Calculations on orthorhombic GaIn2BP4 in No. 38 with HSE06 yield a mean atomic volume of 20 A^3/atom.
Calculations on cubic Sr2Si in No. 225 (-0.8% isotropic strain within the (001) plane) with vdW-DF-cx yield a mean atomic volume of 36 A^3/atom. In the lab, unstrained Sr2Si (Pnma) shows a volume of 33.35 Å³/atom (diffraction).
With r2SCAN, we obtain for trigonal HfTaN in No. 156 (in the HfZrN lattice) a theoretical electronic band gap of 0.0 eV.
Calculations on Co4P4SeS3 in R3 with PBEsol yield a polycrystalline longitudinal sound velocity of 7.847 km s⁻¹, an isotropic aggregate VS of 4.840 km s⁻¹ and a ΘD (elastic) of 675.3 K.
Calculations on orthorhombic SrB2O4 in No. 66 with PBEsol+D3(BJ) (remark: doubtful: it includes the strain energy of another functional's geometry) yield an E_f of -2.8 eV/atom.
With r2SCAN, we obtain for tetragonal ordered Mg0.5Zn0.5O in No. 129 (under an applied pressure of 2 GPa) a volume strain εV of -1.067 %.
With PBEsol, we obtain for orthorhombic BaCa2S3 in No. 71 an isotropic aggregate VS of 2.741 km s⁻¹ and a ΘD (elastic) of 304.8 K.
Calculations on monoclinic K6H4IBr in No. 12 with optB88-vdW yield a theoretical electronic band gap of 3.7 eV.
With PBEsol, we obtain for tetragonal TiIrRhAl6 in No. 99 an E_f of -0.4 eV/atom.
Calculations on CaYZn in I4mm with PBEsol yield an electron-phonon resistivity at 300 K of 88 micro-ohm cm.
Calculations on hexagonal AlB2 in No. 191 with rSCAN yield a mean atomic volume of 8 A^3/atom.
Calculations on TiTaGaC in P-3m1 (-3% biaxial strain in the (0001) plane) with HSE06 yield a mean atomic volume of 13 A^3/atom.
Calculations on tetragonal Ni2AuIn in No. 123 with r2SCAN yield an E_f of -0.1 eV/atom.
With r2SCAN, we obtain for orthorhombic FrAuSe in No. 63 a total (electronic + ionic) dielectric constant of 7.
Calculations on trigonal Ca2Au2PBi in No. 156 (under an applied pressure of 4 GPa) with PBEsol yield a mean atomic volume of 21 A^3/atom.
With r2SCAN, we obtain for orthorhombic Mg2ScTi3C2Sn2 in No. 69 an average nearest-neighbor distance around Ti (CN = 2) of 2.134 angstrom.
Calculations on orthorhombic ZrNbAl6 in No. 65 with HSE06 (remark: doubtful: it includes the strain energy of another functional's geometry) yield an E_f of -0.5 eV/atom.
Calculations on cubic Na3AuO in No. 221 (+3% isotropic strain within the (001) plane) with PBEsol+D3(BJ) yield a strain energy of 8.585 meV atom⁻¹ and a mean in-plane stress σ∥ (positive = tensile) of 2.448 GPa.
With r2SCAN, we obtain for tetragonal HfNbAs in No. 129 a mean atomic volume of 18 A^3/atom.
Calculations on monoclinic Co2Fe in No. 15 ([010] axis strained uniaxially by +1.2%) with vdW-DF2 yield a DOS near EF (about ±0.2 eV) of 0.979 states/eV per atom, a degree of spin polarisation around EF of -64.50 % and a maximum site-projected spin moment of 2.567 Bohr magnetons.
With SevenNet-0+D3(BJ) (machine-learned potential), we obtain for BaSrSe2O6 in R-3 an E_f of -2.0 eV/atom.
Calculations on hexagonal Sc2AsTe in No. 194 with LDA yield a DOS near EF (about ±0.2 eV) of 0.549 states/eV per atom.
With HSE12s, we obtain for cubic Fe3Al in No. 225 (remark: doubtful: the cells may be in different spin or electronic states, so their differences needn't come from the stated change) a magnetic moment per atom of 2.3 μ_B/atom. When it is measured, the saturation moment per atom is 1.3 μB.
With PBEsol+U, we obtain for tetragonal BaLaTi2O5 in No. 123 a theoretical electronic band gap of 0.0 eV.